DFT results

GGA-PBEsol predicts that a neutral Co vacancy (V_Co) in ordered Ta0.5Nb0.5Co2 (F-43m) (relative to the pure elements, supercell of 24 atoms) has a formation energy E_f of 2.3 eV.

SevenNet-0 (machine-learned potential) gives ordered GaAl0.5In0.5O3 (R3) a polycrystalline shear modulus in the Voigt-Reuss-Hill approximation of 75.95 GPa, a Young's modulus E in the Hill approximation of 200.4 GPa, a largest normal-mode wavenumber at the simulation cell's Brillouin-zone center of 645.0 1/cm, an energy relative to the composition-weighted average of GaAlO3 and GaInO3 in their R-3 forms of 28.77 meV/atom, an isotropic Poisson ratio (VRH) of 0.319 and a vL (polycrystal) of 6.892 km/s.

PET-OMat-S+D3(BJ) (machine-learned potential) gives ordered Sc0.75Al0.25N (R-3m) a V/N of 10 Å³ per atom.

PBE+D3(BJ) predicts that ZrSnSe4 (C2/m) has an electronic density of states near the Fermi level (within about 0.2 eV) of 0.247 states/eV per atom.

LDA predicts that the (11-20) surface of Si2CGe (R3m) (8.4 Å film) has a work function Φ of 4.5 eV.

GGA-PBE predicts that the (110) surface of Ni3Zn2Ga (P4/mmm) (film thickness 3.9 Å) has an electronic density of states near the Fermi level (within about 0.2 eV) of 0.657 states/eV per atom.

LDA gives ordered Sn0.5Si0.5C (P-4m2) a V/N of 12 Å³ per atom.

PET-MAD-S 1.6 (machine-learned potential) predicts that In4Ga2As3Sb3 (C2) has a bulk modulus B0 of 50 GPa.

PBE0@PBE predicts that the (11-20) surface of ZnSiN2 (P3m1) (film thickness 9.2 Å) has a theoretical energy gap of 3.2 eV.

GGA-PBEsol gives Se-site P (P_Se) in a sheet of NbSSe (dopant: P, 8.33%) (remark: doubtful) a work function Φ of 5.9 eV.

HSE predicts that CaCd5O6 (C2/m) has a theoretical widest band gap in the vicinity of the Fermi level of 1.376 eV and a theoretical HOMO-LUMO energy gap ΔEHL of 1.376 eV.

LDA predicts that Sb substituting for Si in MnSiN2 (Pna21) (1 in 8) (remark: doubtful: it includes the strain energy of another functional's geometry) has a substitutional energy of 6.4 eV.

GGA-PBE gives In substituting for Hg in CdHgZn2Se2S2 (Pm) (1 in 4) (remark: doubtful: it includes the strain energy of another functional's geometry) a substitutional energy of -0.3 eV.

PET-MAD-S 1.6 (machine-learned potential) gives the (010) surface of BaCa2F6 (Immm) (film thickness 8.7 Å) a γ_surf of 1.0 J/m².

rSCAN predicts that hexagonal close-packed Ti has an electronic density of states near the Fermi level (within about 0.4 eV) of 1.070 states/eV per atom.

GGA-PBE gives Ga3As2Bi (Cm) a cell parameter a of 21.97 Å, a length of lattice vector b of 4.232 Å, a unit cell dimension c of 7.356 Å and a conventional unit cell angle β of 109.4 deg.

GGA-PBEsol gives the (11-20) surface of TiW2 (P-3m1) (6.7 Å film) an average nearest-neighbor distance of 2.654 Å, a distance between the top and bottom atomic planes of the slab of 4.521 Å and a minimum nearest-neighbour distance of 2.627 Å.

GGA-PBEsol predicts that Ni-site Al (Al_Ni) in Heusler MnNi2Sb (Fm-3m) (1/16 substitution) has a substitutional energy of 1.3 eV.

PET-OMat-S (machine-learned potential) gives the (11-20) surface of Co2NiSi6 (P-3m1) (film thickness 5.7 Å) a γ_surf of 1.6 J/m².

PBE+D3(BJ) predicts that a 2D sheet of BiInSb2Te6 (Cm) (layer number N = 1) has a cleaving energy of 0.5 J/m².

GGA-PBEsol gives the (010) surface of GeSi5 (Imm2) (11.6 Å slab, dangling bonds saturated with H) an electron affinity χ of 3.7 eV.

GGA-PBEsol gives the (001) surface of GaTa4Se8 (F-43m) (5.2 Å film) a theoretical energy gap of 0.0 eV. In experiments on bulk GaTa4Se8 (cubic lacunar spinel (high-temperature phase), F-43m), the band gap is 0.15 eV (single crystal, four-probe dc resistivity).

GGA-PBEsol predicts that a 2D sheet of ordered Sn0.5Si0.5S0.5Te0.75Se0.75 has an average nearest-neighbor distance of 2.492 Å, a height difference Δz between the highest and lowest atoms of 3.527 Å, a cell parameter a of 7.314 Å, a length of lattice vector b of 7.371 Å, a mean interatomic distance between selenium and its 3 nearest neighbouring atoms of 2.590 Å and a mean interatomic distance between tellurium and its 3 nearest neighbouring atoms of 2.794 Å.

GGA-PBE predicts that a neutral Hf-on-Ti antisite (Hf_Ti) in ordered Hf0.5Ti0.5S2 (Pc) (24 atoms/cell) has an average outward displacement of the defect's nearest neighbors of 0.060 Å and a greatest distance moved by any host atom of 0.091 Å.

GGA-PBE gives a neutral P vacancy (V_P) in Pt5InP (P4/mmm) (28 atoms/cell) an average outward displacement of the defect's nearest neighbors of -0.036 Å and a greatest distance moved by any host atom of 0.058 Å.

r²SCAN+rVV10 gives WReS3Te (P2_1/m) an electronic density of states near the Fermi level (within about 0.4 eV) of 0.356 states/eV per atom.

MACE-MPA-0 (machine-learned potential) gives CsScMoWO8 (P3m1) a bulk modulus B0 of 22 GPa.

rev-vdW-DF2 predicts that a 2D sheet of SnPtS2Se2 (P2/m) (3L) has an effective mass of electrons of 0.77 m_e.

r²SCAN predicts that a neutral In vacancy (V_In) in InGa2P3 (I-4m2) (30 atoms/cell) has an average outward displacement of the defect's nearest neighbors of -0.283 Å and a greatest distance moved by any host atom of 0.336 Å.

GGA-PBEsol gives the (11-20) surface of GePb3C3Sn (P3m1) (film thickness 9.9 Å) an electron affinity χ of 4.5 eV.

PBE+D3(BJ) gives a neutral Mo vacancy (V_Mo) (next to 3 S and 3 Se) in ordered MoS0.5Se1.5 (P3m1) (24 atoms/cell) an average outward displacement of the defect's nearest neighbors of -0.030 Å and a greatest distance moved by any host atom of 0.112 Å.

LDA gives MnP2GeSe6 (C2) a hole effective mass (harmonic mean over directions) of 0.671 m_e and a largest atomic spin magnetic moment of 4.232 μ_B.